Calculated properties

With MACE-MPA-0 (machine-learned potential), we obtain for Ni4InSb (C2/m) a volume per atom of 14.0 Å3/atom.

With TASK, we obtain for MgCd4ZnSe6 (P3m1) an average electron effective mass of 0.18 mₑ.

With HISS, we obtain for BaAgIBr2 (C2/m) a calculated band gap of 4.25 eV.

With r2SCAN, we obtain for La2ZrScGe2 (Immm) a longest Ge–neighbour distance in the first coordination sphere of 3.338 Å.

Calculations on Cu7Si (Fm-3m) (uniaxial strain ε = +0.5% along [110]) with PBEsol yield a volume per atom of 11.4 Å3/atom.

As measured, NbS (P63/mmc) has a volume of 15.42 Å³/atom (diffraction). Calculations on NiAs-type niobium monosulfide (P6_3/mmc) with LDA yield a volume per atom of 14.8 Å3/atom.

Calculations on BaCaSr2Au8 (C2/m) with r2SCAN yield a crystallographic density Dx of 10.49 g/cm^3, an average distance from each atom to its closest neighbor of 2.918 Å, a length of lattice vector a of 9.577 Å, a lattice parameter b of 7.784 Å, a unit cell dimension c of 9.345 Å and a β angle of the conventional unit cell of 118.8 deg.

With PET-OMat-S (machine-learned potential), we obtain for Pt7Mg (Fm-3m) a volume per atom of 15.6 Å3/atom.

Calculations on BeCdSSe (R3m) with AFQMC yield a cohesive energy (E_coh) of 3.321 eV atom⁻¹.

With PBEsol, we obtain for Zr2VMn (R-3m) (in the unit cell of Zr2VW) an average distance from each atom to its closest neighbor of 2.859 Å and a mean distance between the manganese site and the 8 closest atoms of 2.867 Å.

Calculations on Cs2TaOI4Br (I4mm) with LDA yield an average electron effective mass of 0.84 mₑ.

With PBEsol, we obtain for K2Pb2O3 (I213) a mean high-frequency relative permittivity of 5.280, a zero-frequency electronic refractive index (directional average) of 2.298 and a refractive index difference ne − no of 0.000.

Calculations on Cd2Pt3Si (R-3m) with r2SCAN yield a calculated band gap of 0.00 eV.

Calculations on Ba4LiAg3P4 (Imm2) with PBEsol yield a volume per atom of 24.9 Å3/atom.

With HSE06, we obtain for MgHg3ZnTe5 (R3m) (at a pressure of 1.5 GPa) a calculated minimum direct band gap of 0.668 eV.

Experimentally, Nb2O5 (amorphous) has a band gap of 3.4 eV. Calculations on B-niobium pentoxide with SCAN yield a calculated band gap of 2.99 eV.